Computed values

K2Mg5Pb3 in I4/mmm by DFT-HSE06 -> theoretical energy gap 0.00 eV
Sc2NiP2 in P63/mmc by DFT-r2SCAN -> avg. Im ε_inter for λ from 800 to 2500 nm 19
Nb3S4 in C2/m by DFT-r2SCAN -> elastic modulus c46 18.3 GPa
silica (SiO2) in R-3 by DFT-HSE06 -> theoretical Eg^dir 7.57 eV, theoretical Eg^SOC 7.44 eV; vs expt.: SiO2 (P42/mnm): optical gap 8.75 eV (single crystal, 290 K, optical absorption threshold); SiO2 (α-quartz, P3121): band gap 8.9 eV